Relaxed structures from a DFT study of Pt on Ge's site in GeO2 (P42/mnm)

They can include metastable forms and reference structures, such as a clean host or a free molecule. Learned potentials proposed many of the starting structures, and made any amorphous part.

A periodic cell (Ge31O64Pt), relaxed in DD-RSH-CAM with forces of up to 0.45 eV/Å left:
96
Lattice="0 8.8233 -5.7402 8.8233 0 -5.7402 -8.8233 0 -5.7402" pbc="T T T"
O 0.869 7.954 -15.694
O -1.365 7.46 -14.34
O 0.852 3.561 -12.92
O -0.853 5.258 -12.914
Ge -2.208 6.617 -12.913
Ge 2.211 6.613 -12.914
O -3.568 7.971 -12.914
O 0.852 7.971 -12.9
O 5.263 7.972 -12.92
Pt -0.001 0.001 -11.475
O -1.347 3.042 -11.482
Ge 0.001 4.408 -11.482
O -3.06 5.765 -11.482
O 1.359 5.762 -11.482
O -5.784 7.478 -11.482
O -1.359 7.467 -11.482
O 3.061 7.465 -11.482
O -0.853 5.258 -10.05
Ge -2.208 6.617 -10.051
Ge 2.211 6.613 -10.05
O 0.853 7.971 -10.065
O -0.87 0.871 -9.954
Ge -2.213 2.213 -10.039
Ge 2.217 2.219 -10.034
O -3.562 3.562 -10.05
O 0.851 3.56 -10.044
O 5.259 3.564 -10.047
O -5.263 5.263 -10.05
O 3.563 5.261 -10.047
Ge -6.612 6.612 -10.039
Ge 6.605 6.607 -10.034
O -3.567 7.971 -10.05
O 5.263 7.972 -10.044
Ge -0.001 0.001 -8.57
O -3.068 1.364 -8.603
O 1.364 1.365 -8.6
O 5.757 1.364 -8.62
O -5.76 3.065 -8.618
O -1.364 3.069 -8.603
O 3.063 3.065 -8.606
O 7.46 3.068 -8.62
Ge -4.412 4.413 -8.611
Ge 0 4.413 -8.612
Ge 4.411 4.413 -8.612
O -7.461 5.757 -8.603
O -3.064 5.76 -8.618
O 1.363 5.757 -8.62
O 5.76 5.761 -8.606
O -5.757 7.461 -8.603
O -1.365 7.461 -8.623
O 3.066 7.462 -8.62
O 0.866 7.957 -7.268
O -5.264 0.853 -7.18
O -0.854 0.855 -7.16
O 3.566 0.854 -7.174
Ge -6.605 2.22 -7.19
Ge -2.212 2.212 -7.173
Ge 2.207 2.208 -7.173
Ge 6.612 2.212 -7.184
O -3.564 3.564 -7.176
O 0.852 3.567 -7.174
O 5.262 3.561 -7.174
O -5.261 5.261 -7.176
O -0.852 5.265 -7.18
O 3.56 5.264 -7.174
Ge -2.219 6.606 -7.189
Ge 2.21 6.613 -7.184
Ge -4.417 0.003 -5.742
Ge -0.001 0.001 -5.742
Ge 4.416 -0.001 -5.742
O 5.782 1.347 -5.742
O -7.435 1.389 -5.743
O -3.062 1.36 -5.742
O 1.357 1.359 -5.742
O -5.762 3.063 -5.741
O -1.36 3.063 -5.742
O 3.058 3.061 -5.742
Ge -4.412 4.413 -5.742
Ge -0.002 4.418 -5.742
Ge 4.411 4.413 -5.742
O -3.063 5.762 -5.741
O 1.346 5.783 -5.741
O -1.39 7.436 -5.743
O -5.264 0.853 -4.304
O -0.854 0.855 -4.325
O 3.566 0.854 -4.31
Ge -2.212 2.212 -4.31
Ge 2.207 2.208 -4.311
O 0.852 3.567 -4.31
O -0.853 5.265 -4.304
Ge -4.412 0.001 -2.872
Ge -0.001 0.001 -2.915
Ge 4.411 0.001 -2.872
O 1.363 1.365 -2.883
Ge -0.001 4.413 -2.872
O -0.868 0.869 -1.528
